Calculated properties

InAlSe2 (Cm), -2% uniaxial strain along [100]; PBE0@PBE; theoretical minimum vertical band gap: 2.702 eV
Hg₄SSeTe₂ (P4̄2m, No. 111); r2SCAN0 (remark: doubtful: the run may have ended in a false, metastable or unconverged electronic or spin state); theoretical minimum vertical band gap: 0.525 eV
HfSnO$_{4}$ (Pnc2); DFT (PBEsol); theoretical minimum vertical band gap: 2.999 eV
AgInW$_{2}$O$_{8}$ (P2/c), -1.6% biaxial strain parallel to (001); DFT (r2SCAN); theoretical minimum vertical band gap: 2.192 eV [measured: AgInW2O8 (P2/c): band gap = 3.12 eV (nanostructure, UV-vis diffuse reflectance)]
Ga$_{8}$Te$_{2}$Se$_{5}$S, free-standing 2D crystal; HSE06@PBE; theoretical minimum vertical band gap: 2.508 eV
3C-SiC; HSE06@PBE; theoretical minimum vertical band gap: 5.768 eV [measured: smallest direct gap = 6.0 eV (3C, 298 K)]
As$_{2}$Se$_{3}$ (C2/m); hybrid DFT (HSE06); theoretical minimum vertical band gap: 1.113 eV [measured: As2Se3 (phase not stated): smallest direct gap = 2.0 eV (single crystal, 300 K, optical absorption)]
MgCl$_{2}$, free-standing 2D crystal; DFT (PBE); theoretical minimum vertical band gap: 5.978 eV
MoSeTe (P6$_{3}$mc); GW (G0W0 from LDA) (remark: doubtful); theoretical minimum vertical band gap: 1.381 eV
BaSnCO (P3m1), cell parameters taken from BaGeCO; hybrid DFT (HSE06); theoretical minimum vertical band gap: 1.866 eV
In$_{2}$Ga$_{2}$Se$_{3}$Te, free-standing 2D crystal; DFT (PBE); theoretical minimum vertical band gap: 1.163 eV
α-GaPO$_{4}$, -2% biaxial strain parallel to (0001); HSE06@PBE; theoretical minimum vertical band gap: 6.495 eV [measured: unstrained GaPO4 (P3121): band gap = 7.1 eV]